Task: estimate the PET-OMAD-S (machine-learned potential) result for Ti2RuAl in P4/mmm.
Answer: C44 80.23 GPa, VRH Poisson's ratio 0.347, polycrystalline longitudinal sound velocity 5.859 km s⁻¹, polycrystalline transverse sound velocity 2.837 km s⁻¹ and Debye temperature Θ_D from the average sound velocity 386.1 K

Q: What does PET-OMAD-S (machine-learned potential) give for TiAgAl2 in P4/mmm?
A: The C44 is 70.09 GPa, the VRH Poisson's ratio is 0.295, the polycrystalline longitudinal sound velocity is 5.650 km s⁻¹, the polycrystalline transverse sound velocity is 3.047 km s⁻¹ and the Debye temperature Θ_D from the average sound velocity is 404.2 K.

In experiments on BaMoO4 (I41/a), the Debye temperature is 295 K (calorimetric, relaxation calorimetry at very low temperatures).
Q: What does PET-OMAD-S (machine-learned potential) give for tetragonal BaMoO4?
A: The C44 is 26.42 GPa, the VRH Poisson's ratio is 0.323, the polycrystalline longitudinal sound velocity is 4.282 km s⁻¹, the polycrystalline transverse sound velocity is 2.188 km s⁻¹ and the Debye temperature Θ_D from the average sound velocity is 286.9 K.

In the lab, MoC (hexagonal) at ambient pressure shows a Poisson's ratio of 0.204. In the lab, MoC (phase not stated) at ambient pressure shows a Debye temperature of 620 K.
Q: What does PET-OMAD-S (machine-learned potential) give for WC-type MoC (at p = 10 GPa)?
A: The C44 is 232.5 GPa, the VRH Poisson's ratio is 0.240, the polycrystalline longitudinal sound velocity is 8.617 km s⁻¹, the polycrystalline transverse sound velocity is 5.038 km s⁻¹ and the Debye temperature Θ_D from the average sound velocity is 775.5 K.

Task: estimate the SevenNet-l3i5 (machine-learned potential) result for TiTaCo6 in P-6m2.
Answer: C44 53.40 GPa, VRH Poisson's ratio 0.381, polycrystalline longitudinal sound velocity 5.364 km s⁻¹, polycrystalline transverse sound velocity 2.354 km s⁻¹ and Debye temperature Θ_D from the average sound velocity 346.8 K

Experimentally, InN (P63mc) has a C44 of 55 GPa (film, grazing-incidence inelastic x-ray scattering).
Q: What does PBEsol give for InN (uniaxial [0001] strain of +1%)?
A: The C44 is 46.90 GPa, the strain energy is 0.828 meV/atom, the σ (uniaxial, tension positive) is 1.764 GPa, the VRH Poisson's ratio is 0.320, the polycrystalline longitudinal sound velocity is 5.458 km s⁻¹ and the polycrystalline transverse sound velocity is 2.806 km s⁻¹.